Calculated properties

When ZrCoBi (F-43m) is measured, a = 6.174 Å (polycrystal, X-ray diffraction). Calculations on ZrCoBi (F-43m) with PBEsol yield a lattice constant a of 6.140 Å. With optB88-vdW, we obtain for a neutral germanium vacancy (site 2 of 3) in Ge3Bi2Te6 (Cm, monoclinic) (supercell of 33 atoms) a density of states within about 0.4 eV of the Fermi level of 0.236 states/eV per atom. Calculations on a neutral P vacancy (site 1 of 2) in Al4P3Sb (Amm2) (32-atom cell, from the pure elements) with revPBE+D3(BJ) (remark: doubtful: it includes the strain energy of another functional's geometry) yield a formation energy of 3.48 eV. Calculations on a two-dimensional structure of BN (boron nitride) (P-6m2, hexagonal) (thickness of 4 layers) with LDA yield a cleavage energy of 0.19 J/m². Calculations on ordered Ga0.25Al0.75Sb (Amm2, orthorhombic) with PBEsol yield a volume of 29.2 Å³ per atom. With PBEsol, we obtain for the AuCuSn2(11-20) surface (P-3m1, trigonal) (d_slab = 6.5 Å) (remark: doubtful: it includes the strain energy of another functional's geometry) a surface energy of 0.91 J/m². With PBEsol, we obtain for the (100) surface of Ni2GaSb (Pmn21) (7.3 Å film) a mean distance to the nearest neighbour of 2.407 Å, a distance between the film's outermost nuclei of 6.596 Å and a shortest distance between two atoms of 2.366 Å. Calculations on KSbS2 (C2/c, monoclinic) with LDA (remark: doubtful: it includes the strain energy of another functional's geometry) yield a formation energy of -0.81 eV per atom. With LDA, we obtain for the (110) surface of HfTaC2 (P4/mmm) (9.0 Å film) a density of states within about 0.2 eV of the Fermi level of 0.206 states/eV per atom. When NaSbTe2 (cubic, Fm-3m) is measured, the density is 5.24 g/cm³ (X-ray density, metastable, quenched). With PBEsol, we obtain for NaSbTe2 (R-3m, rhombohedral) a lattice constant a of 4.357 Å, a lattice constant c of 22.53 Å, a density of 5.378 g/cm³, a mean distance to the nearest neighbour of 3.100 Å and a shortest distance between two atoms of 3.059 Å. With r²SCAN, we obtain for Ba3SrCa2Mo2O12 (P-4m2) (remark: doubtful: the cell and its end members may not have kept one structure) an energy of mixing from Ba2CaMoO6 and Sr2CaMoO6 in the Fm-3m structure of 1.257 meV/atom. With PBEsol, we obtain for the TaNbN(11-20) surface (P3m1, trigonal) (d_slab = 4.6 Å) a surface energy of 2.91 J/m². Calculations on a gallium-on-silicon substitution (site 2 of 5) in ordered TiSi0.875Ge0.125 (C2/m, monoclinic) (1 in every 14 substituted) with PBEsol yield a lattice constant a of 8.280 Å, a lattice constant b of 7.300 Å, a lattice constant c of 7.595 Å, a mean distance from the doped site to its 12 nearest neighbours of 2.753 Å and a change in volume per atom of 0.357 %. With PBE, we obtain for In substituting for Si (site 3 of 3) in SnGe2Si3N8 (Pm) (11.1% In) (remark: doubtful: the moment doesn't fit the electron count, so bands are partly filled on this k-mesh) a net spin moment of the cell of 0.591 μB and a largest spin moment on one atom of 0.207 μB. As measured, MgO (Fm-3m) has an ionisation energy of 6.7 eV (MIES). With LDA, we obtain for the (10-10) surface of wurtzite MgO (P63mc) (14.3 Å film) an ionization energy of 5.74 eV. With PBEsol, we obtain for ordered Sn0.9Si0.1 (R3m, rhombohedral) a density of states within about 0.4 eV of the Fermi level of 0.108 states/eV per atom. Calculations on the (100) surface of FeAs2 (Pnnm) (15.8 Å film) with MACE-MPA-0 (machine-learned potential) yield a surface energy of 1.81 J/m². Calculations on a two-dimensional structure of ordered GaSe0.5Te0.5 with PW91 yield a calculated band gap of 1.44 eV. With PBE, we obtain for a neutral selenium vacancy in Na2SeO (P4/mmm, tetragonal) (supercell of 32 atoms) a mean outward shift of the defect site's first shell of neighbours of 0.135 Å and a largest shift of a host atom of 0.176 Å. With PBE, we obtain for a titanium-on-calcium substitution (8-fold site) in Ca2SrMgSi2 (P2_1/c, monoclinic) (1 in every 8 substituted) a substitution energy of 1.37 eV. With PBEsol, we obtain for the Fe2P-type Pt2Ge(10-10) surface (d_slab = 11.8 Å) a work function of 5.18 eV. With PBEsol, we obtain for the Ti3Sn(001) surface (Cmcm, orthorhombic) (d_slab = 7.0 Å) a surface energy of 1.84 J/m². When ZrSe2 (P-3m1) is measured, the electron affinity is 5.02 eV ((001) face, photoemission threshold minus known band gap). With LDA, we obtain for a (100)-oriented surface of ZrSe2 (zirconium diselenide) (P2_1/c, monoclinic) (d_slab = 12.8 Å) an electron affinity of 5.42 eV. With PBE+D3, we obtain for PbGe5 (C2/m) a formation energy of 0.14 eV per atom.